Simulation summary

Crystal  Space group  Theory  Result  experiment
Pd7Zn  No. 225  r2SCAN  calculated density 11.44 g/cm^3; avg. NN distance r_NN 2.750 Å; length of lattice vector a 7.779 Å; average Zn-site bond length (12 nearest neighbors) 2.750 Å  -
TiGeSi  Fdd2  r2SCAN  calculated density 5.524 g/cm^3; avg. NN distance r_NN 2.576 Å; length of lattice vector a 4.908 Å; unit-cell parameter b 8.632 Å; c lattice constant 8.433 Å; average Ti-site bond length (10 nearest neighbors) 2.727 Å  -
V9TiRe2  No. 65  PBEsol  calculated density 9.111 g/cm^3; avg. NN distance r_NN 2.559 Å; length of lattice vector a 4.258 Å; unit-cell parameter b 12.64 Å; c lattice constant 5.950 Å; mean separation ⟨d⟩ between rhenium and its 8 closest neighbors 2.599 Å  -
barium sulfate  No. 141  r2SCAN  calculated density 4.024 g/cm^3; avg. NN distance r_NN 1.684 Å; length of lattice vector a 7.551 Å; c lattice constant 6.757 Å; average Ba-site bond length (8 nearest neighbors) 2.741 Å  BaSO4 (barite, Pnma): density 4.5 g/cm³ (pure)
TaNi2Ga  No. 225  r2SCAN  calculated density 11.77 g/cm^3; avg. NN distance r_NN 2.564 Å; length of lattice vector a 5.922 Å; average Ta-site bond length (8 nearest neighbors) 2.564 Å  a = 5.933 Å (diffraction)
MoPt2Ni  No. 123  r2SCAN  calculated density 16.10 g/cm^3; avg. NN distance r_NN 2.672 Å; length of lattice vector a 2.715 Å; c lattice constant 7.623 Å; average Ni-site bond length (12 nearest neighbors) 2.677 Å  -
CdBi4Sb4Se  No. 160  r2SCAN  calculated density 6.076 g/cm^3; avg. NN distance r_NN 2.885 Å; length of lattice vector a 4.280 Å; c lattice constant 78.26 Å; average Bi-site bond length (4 nearest neighbors) 3.208 Å  -
Mg3CuO4  No. 221  r2SCAN  calculated density 4.500 g/cm^3; avg. NN distance r_NN 2.099 Å; length of lattice vector a 4.198 Å; average Cu-site bond length (6 nearest neighbors) 2.099 Å  -
Ba4In2AlGaO10  Imm2  PBEsol  calculated density 6.247 g/cm^3; avg. NN distance r_NN 2.084 Å; length of lattice vector a 5.878 Å; unit-cell parameter b 15.32 Å; c lattice constant 6.112 Å; mean separation ⟨d⟩ between gallium and its 4 closest neighbors 1.849 Å  -
Hf3MoZr2C2N4  No. 38  r2SCAN  calculated density 10.41 g/cm^3; avg. NN distance r_NN 2.235 Å; length of lattice vector a 4.560 Å; unit-cell parameter b 4.558 Å; c lattice constant 13.72 Å; mean separation ⟨d⟩ between hafnium and its 6 closest neighbors 2.269 Å  -
ZrVC  No. 65  r2SCAN  calculated density 6.136 g/cm^3; avg. NN distance r_NN 2.118 Å; length of lattice vector a 6.672 Å; unit-cell parameter b 7.876 Å; c lattice constant 3.176 Å; average Zr-site bond length (3 nearest neighbors) 2.288 Å  -
Zr3CuAl3Sn2  No. 189  r2SCAN  calculated density 6.364 g/cm^3; avg. NN distance r_NN 2.643 Å; length of lattice vector a 7.089 Å; c lattice constant 3.931 Å; average Sn-site bond length (9 nearest neighbors) 2.914 Å  -
Zr4PdAu  Cmmm  r2SCAN  calculated density 8.970 g/cm^3; avg. NN distance r_NN 2.953 Å; length of lattice vector a 4.611 Å; unit-cell parameter b 11.64 Å; c lattice constant 4.609 Å; average Au-site bond length (12 nearest neighbors) 3.056 Å  -
aluminum thiophosphate  No. 16  r²SCAN+D3(BJ)  calculated density 2.058 g/cm^3; avg. NN distance r_NN 2.084 Å; length of lattice vector a 5.620 Å; unit-cell parameter b 5.623 Å; minimum pair distance r_min around Al sites 2.240 Å  a = 5.61, b = 5.67, c = 9.05 Å (diffraction, on the paper's own axes)
TaW3Ni2  No. 42  r2SCAN  calculated density 16.40 g/cm^3; avg. NN distance r_NN 2.492 Å; length of lattice vector a 4.731 Å; unit-cell parameter b 8.484 Å; c lattice constant 8.577 Å; mean separation ⟨d⟩ between tungsten and its 15 closest neighbors 2.909 Å  -
Nb2WSi6  No. 21  r2SCAN  calculated density 7.033 g/cm^3; avg. NN distance r_NN 2.551 Å; length of lattice vector a 4.716 Å; unit-cell parameter b 8.240 Å; c lattice constant 6.539 Å; average Nb-site bond length (10 nearest neighbors) 2.680 Å  -